Simulation summary

DFT-LDA run on Mg7Ga [Fm-3m, no. 225] finished: mean density of states in a window of roughly ±0.2 eV centred on E_F = 0.410 states/eV per atom
HSE06+D3(BJ) run on La4AsPI4 [C2/m, no. 12], in the unit cell of La4AsPBr4 finished: mean density of states in a window of roughly ±0.2 eV centred on E_F = 0.263 states/eV per atom
HISS+SOC run on Hf2Pt2Se7Te [P3m1], at 2 GPa (remark: doubtful: the gap is so narrow that the bands may be crossed or inverted) finished: theoretical lowest direct bandgap = 1.074 eV
r²SCAN run on Mg2PbGeN4 [Pmn21] finished: cell volume per atom = 13.3 Å^3/atom
HSE run on TaCu2In [Fm-3m], +3% biaxial strain in the (110) plane, other dimensions held finished: lowest optical phonon frequency at Γ (imaginary shown as negative) = 116.4 cm⁻¹
SevenNet-0 (machine-learned potential) run on IrCu2 [C2/m, no. 12] finished: Voigt–Reuss–Hill shear modulus = 50.54 GPa, VRH Young's modulus = 139.6 GPa, Poisson's ratio (Hill) = 0.381, isotropic aggregate V_P = 4.377 km s⁻¹, transverse wave speed c_T in a polycrystalline solid = 1.922 km s⁻¹, Debye temperature from elastic constants = 275.3 K
GW (G0W0@r²SCAN) run on GaAl2N3 [Immm, no. 71], -0.75% (010) biaxial strain finished: theoretical lowest direct bandgap = 4.711 eV; vs expt.: GaAl2N3 (alloy, P63mc): band gap 4.87 eV (film, optical transmittance and reflectance)
r²SCAN run on CrB-type vanadium monoboride, +2.4% biaxial (100) strain at constant perpendicular cell length finished: ⟨d_NN⟩ = 2.038 angstrom, smallest first-neighbour distance of boron = 1.820 angstrom, largest B–ligand distance in the first coordination shell = 1.820 angstrom
SevenNet-l3i5 (machine-learned potential) run on EuLiSF [P4/nmm, no. 129] finished: Voigt–Reuss–Hill shear modulus = 29.51 GPa, VRH Young's modulus = 75.37 GPa, C11 = 106.7 GPa, C12 = 28.04 GPa, C13 = 39.85 GPa, C33 = 79.52 GPa
r²SCAN run on Al2PSb [P3m1, no. 156], +3% (0001) biaxial strain finished: cell volume per atom = 25.9 Å^3/atom
GGA-PBEsol run on BaGa4Zn3 [P4/mmm, no. 123] finished: electrical resistivity at 300 K = 25.0 micro-ohm cm
LMBJ run on dreyerite (bismuth vanadium tetraoxide), -0.8% (001) biaxial strain finished: theoretical lowest direct bandgap = 3.033 eV
r²SCAN run on MnCoTe [F-43m], +3% uniaxial strain along [111] (remark: without LO-TO splitting) finished: maximum zone-center phonon frequency (no LO-TO splitting) = 239 cm⁻¹
r²SCAN run on ZrV5Ga2N2 [Amm2, no. 38] finished: cell volume per atom = 12.6 Å^3/atom
r²SCAN run on SrCaNI [P-3m1], -1% biaxial strain in the (0001) plane finished: cell parameter a = 3.867 angstrom, unit-cell edge length c = 15.11 angstrom, density ρ = 4.560 g/cm3, ⟨d_NN⟩ = 2.747 angstrom, smallest first-neighbour distance of strontium = 2.606 angstrom, largest Sr–ligand distance in the first coordination shell = 2.606 angstrom
vdW-DF-cx run on TaMo3Au2 [Amm2, no. 38] finished: cell volume per atom = 16.3 Å^3/atom
r²SCAN run on YScGe2O7 [C2, no. 5], -2.4% biaxial (001) strain at constant perpendicular cell length finished: theoretical band gap = 5.00 eV
r²SCAN run on Ba4P2O [Cmce, no. 64], -0.5% (001) biaxial strain finished: cell parameter a = 7.134 angstrom, b lattice parameter = 16.55 angstrom, unit-cell edge length c = 7.531 angstrom, density ρ = 4.687 g/cm3, ⟨d_NN⟩ = 2.874 angstrom, smallest first-neighbour distance of oxygen = 2.611 angstrom
BEEF-vdW run on Zn5HgO6 [C2/m] finished: heat of formation = -1.08 eV atom⁻¹
rMS-RPBEl run on NbAuAl2 [P4/mmm, no. 123], -2% (100) biaxial strain finished: cell volume per atom = 15.8 Å^3/atom
Stillinger-Weber (force field) run on Zn3SeTe2 [I-4m2, no. 119] finished: C44 = 31.37 GPa, Poisson's ratio (Hill) = 0.320, isotropic aggregate V_P = 4.311 km s⁻¹, transverse wave speed c_T in a polycrystalline solid = 2.217 km s⁻¹, Debye temperature from elastic constants = 247.9 K
r²SCAN+rVV10 run on Ni2Ge3O8 [C2/m, no. 12] (remark: doubtful) finished: direction-averaged hole mass m_h (harmonic mean) = 1.844 m0
PBEsol+SOC run on La2FeNiO6 [R-3, no. 148] finished: mean density of states in a window of roughly ±0.2 eV centred on E_F = 0.476 states/eV per atom, highest spin moment of any atom = 2.133 Bohr magnetons, magnitude of the largest atomic orbital magnetic moment = 0.100 Bohr magnetons
RS-DDH run on K2YScTe4 [P2/m, no. 10] finished: theoretical band gap = 1.92 eV